| compound | space group | case | measured | method | remark | atomic volume [Å3/atom] |
|---|---|---|---|---|---|---|
| Sc4C3 (scandium carbide) | I-43d | -2.4% isotropic strain within the (110) plane | - | r²SCAN-L | - | 12.9 |
| V-Pd-Au compound V2PdAu | P4/mmm | - | - | PET-OMat-S (machine-learned potential) | - | 14.8 |
| CdHgSeTe | R3m | - | - | PBEsol+D3(BJ) | - | 30.3 |
| HfO6SrTe | P312 | - | - | WC | - | 14.7 |
| SrMgSi (strontium magnesium silicide) | Pnma | - | - | GGA-PBEsol | - | 24.7 |
| GaSSe | P-1 | - | - | PET-MAD-S 1.6+D3(BJ) (machine-learned potential) | - | 22.6 |
| Mn-Ru-In compound MnRu2In3 | P4/mmm | - | - | PET-OMat-S (machine-learned potential) | - | 17.2 |
| CSiTa3 | Cmcm | - | - | PET-OMAD-S (machine-learned potential) | - | 14.0 |
| CdBi2O6 | C2/m | - | CdBi2O6 (P321): volume 13.93 Å³/atom (diffraction) | r²SCAN | - | 13.0 |
| O7P2Si | P63/m | -2% isotropic strain within the (0001) plane | unstrained O7P2Si (P21/c): volume 10.88 Å³/atom (diffraction) | MACE-MPA-0 (machine-learned potential) | - | 11.6 |
| RuTiTaO6 | P42nm | -1% biaxial strain in the (001) plane | - | PET-OMat-S (machine-learned potential) | - | 11.1 |
| Mg4ZnS5 (magnesium zinc sulfide) | R3m | [11-20] axis strained uniaxially by +0.75% | - | r²SCAN | - | 22.0 |
| Bi2GeS2Te2 | Pmm2 | at a pressure of 0.5 GPa | - | r²SCAN+SOC | - | 30.7 |
| C15 HfW2 | Fd-3m | - | volume 18.28 Å³/atom (diffraction) | r²SCAN | - | 18.2 |
| Br2ClNa3 | P-3m1 | - | - | HSE | - | 25.4 |
| AcBa2I2LaO4 | Amm2 | - | - | r²SCAN | - | 26.7 |
| Pt2SSe5Ti | P3m1 | - | - | GFN1-xTB (tight binding) | doubtful: it relaxed to a cell whose proportions differ from the given one's by over 8% | 18.3 |
| HfSSe | P63mc | - | - | r²SCAN+rVV10 | - | 24.0 |
| Y-Hf-Ni compound YHfNi2 | P4/mmm | - | - | MACE-MPA-0 (machine-learned potential) | - | 18.0 |
| BeZrIrAl | P42/mmc | - | - | PET-OMat-S (machine-learned potential) | - | 15.3 |
| AlAsGaP | P3m1 | +1.5% isotropic strain within the (0001) plane | - | GGA-PBEsol | - | 22.0 |
| pentaerythritol (C5H12O4) | - | at a pressure of 2 GPa | C5H12O4 (I-4) at ambient pressure: volume 7.49 Å³/atom (15 K, diffraction) | rVV10 | - | 6.8 |
| Ca5Mg | C2/m | - | - | HSEsol | doubtful: it relaxed to a cell whose proportions differ from the given one's by over 8% | 39.1 |
| Br2HK | R-3m | - | - | HSE | - | 37.4 |
| Cu7S5SeTe | R3m | at a pressure of 6 GPa | - | GGA-PBEsol | - | 17.0 |
| Co-Pd-Pt compound Co2Pd2Pt | I4mm | - | - | r²SCAN | - | 13.5 |
| N2STe2Y4 | C2/m | [001] axis strained uniaxially by +1.6% | - | r²SCAN | - | 24.5 |
| SrCaCu4O4 | I-4m2 | - | - | PET-OMAD-S (machine-learned potential) | - | 13.6 |
| pyrite-type SiO2 | Pa-3 | - | SiO2 (P3221): volume 12.56 Å³/atom (diffraction) | DFT-LDA | - | 7.3 |
| brannerite-type O6V2Zn | C2/m | [001] axis strained uniaxially by -1% | unstrained O6V2Zn (C2): volume 11.07 Å³/atom (diffraction) | SevenNet-0+D3(BJ) (machine-learned potential) | - | 11.2 |
| Cd2Pb5Se2Te5 | R3m | - | - | GFN1-xTB (tight binding) | - | 28.5 |
| Co6AlGaSi4 (cobalt aluminum gallium silicide) | P6/mmm | - | - | PET-OMat-S (machine-learned potential) | - | 12.9 |